Calculated properties

When Pt7Rh3 in P3m1 is calculated with DFT-PBE, the computed band gap is 0.0 eV.
When Ge4NiRu in R-3m, rhombohedral (+3% biaxial (11-20) strain at constant perpendicular cell length) is calculated with DFT-PBE, the computed band gap is 0.0 eV.
When YNbO4 in P-4m2 is calculated with GW (G0W0 from PBE), the computed band gap is 2.8 eV. In experiments on YNbO4 (C2/c), the optical gap is 4.4 eV (at an unstated temperature, from Tauc plots of transmittance, on a single crystal).
When Al3C4Ta2 in P63/mmc, hexagonal (under uniaxial strain of +1% in the [1-100] direction) is calculated with DFT-PBEsol, the computed band gap is 0.0 eV.